## alpha-SnS (space group Pnma)
optB88-vdW results
volume per atom: 26.7 A^3/atom
measured: volume 24.31 Å³/atom (diffraction)

## Hf2NbMo3N6 (space group P-62m)
PET-OMat-S (machine-learned potential) results
volume per atom: 10.8 A^3/atom

## zinc-blende CdSe
r²SCAN results
volume per atom: 28.9 A^3/atom
measured: CdSe (P63mc): volume 28.05 Å³/atom (diffraction)

## Ti2Ni (space group Fm-3m)
GGA-PBE results
volume per atom: 16.6 A^3/atom
measured: Ti2Ni (Fd-3m): volume 15.11 Å³/atom (diffraction)

## cubic perovskite CaCsCl3
GGA-PBE results
volume per atom: 32.7 A^3/atom

## ordered CaHf0.5Zr0.5S3 (space group Pmc21)
GGA-PBEsol results
volume per atom: 20.8 A^3/atom

## Nb2O5 (space group Pbam)
MACE-MPA-0 (machine-learned potential) results
volume per atom: 17.7 A^3/atom
measured: Nb2O5 (C2/c): volume 11.91 Å³/atom (diffraction)

## SnHfO4 (space group P21/c)
PET-OMAD-S (machine-learned potential) results
volume per atom: 12.3 A^3/atom